Calculated properties

Calculations on monoclinic Zr2N2O (P21/m) (+3% biaxial strain in the (001) plane, other dimensions held) with DFT (PBE) (remark: without LO-TO splitting) yield an ω_max(Γ) of 642 1/cm.
Calculations on orthorhombic NiCoB2 (Pmn21) with MACE-MPA-0 (machine-learned potential) yield an atomic volume of 7.9 Å³ per atom.
Calculations on beta-TaNO (+3% uniaxial strain along [100], other dimensions held) with HSE06@PBE yield a calculated E_gap of 3.38 eV. Experiment gives unstrained TaNO (P21/c) a band gap of 2.5 eV.
With DFT (r2SCAN), we obtain for Sr2InPO6 (Fm-3m) a CBM effective mass of 0.28 m_e.
Calculations on tetragonal In2SbAs (I-42m) with DFT (r2SCAN) yield an atomic volume of 31.7 Å³ per atom.
Calculations on monoclinic HfSiC2 (Pm) with PET-OMAD-S (machine-learned potential) yield an atomic volume of 12.1 Å³ per atom.
With PET-OMAD-S (machine-learned potential), we obtain for triclinic MgCdHg3ZnTe6 (P1) (+3.6% uniaxial strain along [010]) an E(ε) − E(0) of 4.961 meV/atom and a uniaxial stress (tension positive) of 1.373 GPa.
With DFT (PBE), we obtain for hexagonal LaNi4Cu (P-6m2) (+0.5% uniaxial strain along [0001]) a density of electronic states g(E) within roughly 0.2 eV on either side of the Fermi level of 0.936 states/eV per atom, a spin polarization near E_F of -32.56 % and a largest single-site spin moment (m_max) of 0.166 μB.
Calculations on orthorhombic Cd2CuO3 (Immm) (+0.5% biaxial strain in the (100) plane) with DFT (PBEsol) yield a length of lattice vector a of 3.147 angstrom, a unit-cell parameter b of 3.780 angstrom, a c-axis length of 12.19 angstrom, a density ρ of 7.704 g/cm^3, an avg. NN distance r_NN of 2.042 angstrom and a minimum first-shell distance around Cu of 1.890 angstrom.
With DFT (PBEsol), we obtain for a 2D sheet of titanium(IV) sulfide (TiS2) an avg. NN distance r_NN of 2.402 angstrom, a thickness between the outermost atoms of 2.850 angstrom, a length of lattice vector a of 3.350 angstrom and a ⟨d⟩ from the Ti site to its 6 NNs of 2.402 angstrom.
With LAK, we obtain for orthorhombic TiGeO4 (Cmmm) an atomic volume of 10.1 Å³ per atom.
With DFT (PBEsol), we obtain for monoclinic Ga2AlSb3 (Cm) a ⟨d⟩ from the Sb site to its 4 NNs of 2.655 angstrom.
Calculations on orthorhombic Ba2SrTi3O9 (Pmm2) (+2% uniaxial strain along [010], other dimensions held) with DFT (PBE) yield a calculated min. direct gap of 2.376 eV.
Calculations on orthorhombic ZrNiSi2 (Pmn21) with DFT (PBE) yield an atomic volume of 14.5 Å³ per atom.
With DFT (PBE), we obtain for orthorhombic GeAs2S2Te2 (Imm2) (on the lattice of GeSb2S2Te2) a calculated E_gap of 0.00 eV.
With DFT (PBE), we obtain for L10 PtFe (P4/mmm) (remark: not the ground state) a magnetization M of 0.00 μB/atom. In experiments on it, the net moment is 1.7 μB/atom.
Calculations on monoclinic Ti3PtSi4 (P21/m) (+1.2% uniaxial strain along [100]) with DFT (PBEsol) yield a calculated E_gap of 0.00 eV.
Calculations on tetragonal W3MoO12 (P4mm) (at 16 GPa) with DFT (PBE) (remark: doubtful) yield a m_h* (harmonic average over directions) of 1.595 m_e.
Calculations on NaCl-type silver(I) chloride (-0.75% uniaxial strain along [110]) with HSE06@PBE yield a calculated min. direct gap of 4.687 eV. As measured, unstrained AgCl (Fm-3m) has a smallest direct gap of 5.1 eV (roughly, at an unstated temperature, from the absorption edge).
Calculations on monoclinic Li4Mg (C2/m) (-3% biaxial strain in the (001) plane) with rev-vdW-DF2 yield a density of electronic states g(E) within roughly 0.2 eV on either side of the Fermi level of 0.466 states/eV per atom, an E(ε) − E(0) of 4.692 meV/atom and a mean in-plane stress σ_∥ (positive = tensile) of -0.988 GPa.
With PBE+D3, we obtain for hexagonal CsBa2PI2 (P-6m2) (+3.38% shear strain between [0001] and [11-20]) (remark: without LO-TO splitting) an ω_max(Γ) of 218 1/cm.
With DFT (r2SCAN), we obtain for orthorhombic SnGe (Imm2) a length of lattice vector a of 4.324 angstrom, a unit-cell parameter b of 4.334 angstrom, a c-axis length of 18.46 angstrom, a density ρ of 5.509 g/cm^3 and an avg. NN distance r_NN of 2.616 angstrom.
Calculations on hexagonal NbMoSe4 (P-6m2) with rev-vdW-DF2 yield an atomic volume of 21.2 Å³ per atom.
Calculations on monoclinic Ru2CoNiSi8 (Cm) with DFT (PBE) yield a density of electronic states g(E) within roughly 0.4 eV on either side of the Fermi level of 0.297 states/eV per atom.
Calculations on monoclinic InGaAlSb3 (Cc) with PBE+D3(BJ) yield a m_h* (harmonic average over directions) of 0.061 m_e.
With mBJ, we obtain for SnGeSi2O8 (Immm) (at 12 GPa) a calculated min. direct gap of 4.734 eV.
Calculations on orthorhombic WMo2Al (Ama2) with DFT (r2SCAN) yield a calculated E_gap of 0.00 eV.
Calculations on monoclinic BaMgF2Br2 (Cm) (on the lattice of BaMgF2Cl2) with GLLB-SC yield a calculated E_gap of 7.01 eV.
With DFT (PBE), we obtain for hexagonal scandium monotelluride (ScTe) (P63/mmc) (remark: doubtful: it includes the strain energy of another functional's geometry) a formation energy per atom of -1.16 eV per atom.
Calculations on cubic potassium hexachloromolybdate(IV) (K2MoCl6) (Fm-3m) (+2.25% biaxial strain in the (111) plane) with PET-OMat-S (machine-learned potential) yield an E(ε) − E(0) of 1.789 meV/atom and a mean in-plane stress σ_∥ (positive = tensile) of 0.428 GPa.
With HSE06@PBE, we obtain for trigonal InGa3Se3S (P3m1) a calculated min. direct gap of 1.404 eV.
With HSE06@PBE, we obtain for rhombohedral InGaS3 (R3c) (remark: doubtful: the step to a band edge, which was taken from another method's bands, may not hold here) a calculated E_gap of 0.94 eV. Experimentally, InGaS3 (P61) has a band gap of 2.73 eV (imaging spectroscopic ellipsometry).